Task: estimate the MACE-MPA-0 (machine-learned potential) result for a neutral Ni vacancy in PtNiSi2 [P4mm] (32-site supercell, all Δμ = 0 relative to the elemental phases).
Answer: ΔEf 1.46 eV

Q: What does r2SCAN+D3(BJ) give for a sheet of 6R-PbI2 [R-3m] (2 layers)?
A: The conduction band minimum below the vacuum level is 3.65 eV.

Task: estimate the MACE-MPA-0+D3(BJ) (machine-learned potential) result for CdBiO2Br [P2_1/m].
Answer: mean atomic volume 20.1 Å3/atom

Q: What does r²SCAN give for the (10-10) face of NiAs-type SnCu (film thickness 14.2 Å) (remark: doubtful)?
A: The density of states within about 0.2 eV of the Fermi energy is 0.346 states/eV per atom.

Q: What does rSCAN give for ordered SnS0.5Se1.5 [C2/m]?
A: The harmonic mean of the directional hole effective masses is 0.614 m_0.

Q: What does r²SCAN give for a substitutional O impurity at the F site (site 3 of 3) in ordered Cd0.25Mg0.75F2 [C2/m] (doped with 12.5% oxygen) (remark: doubtful)?
A: The largest local spin magnetic moment μ_spin is 0.753 Bohr magnetons.

Task: estimate the HSE06@PBE result for a neutral Se-on-Cd antisite defect (site 1 of 3) in CdZnSSe [Cm] (supercell of 36 atoms).
Answer: theoretical widest band gap in the vicinity of the Fermi level 1.917 eV and theoretical gap between the highest occupied and lowest unoccupied levels 1.917 eV
Experimentally, Cd0.5Zn0.5S0.5Se0.5 (wurtzite, P63mc) has a band gap of 2.43 eV (film, 300 K, optical transmission).

Task: estimate the PBE result for the (100) face of anatase HfO2 (film thickness 4.0 Å).
Answer: IP 7.09 eV

Q: What does MACE-MPA-0 (machine-learned potential) give for a neutral Ti vacancy (6-fold site) in NaBiTi2O6 [R3] (30-site supercell, all Δμ = 0 relative to the elemental phases) (remark: doubtful)?
A: The ΔEf is 12.23 eV.

Task: estimate the r²SCAN result for TiNbAlC [P6_3mc].
Answer: density of states within about 0.2 eV of the Fermi energy 0.342 states/eV per atom

Q: What does r²SCAN give for the (110) face of zinc blende ScN (film thickness 8.6 Å)?
A: The surface energy γ is 1.73 J/m2.

Q: What does SevenNet-0 (machine-learned potential) give for Co3ZnSi5 [P3m1]?
A: The mean atomic volume is 13.1 Å3/atom.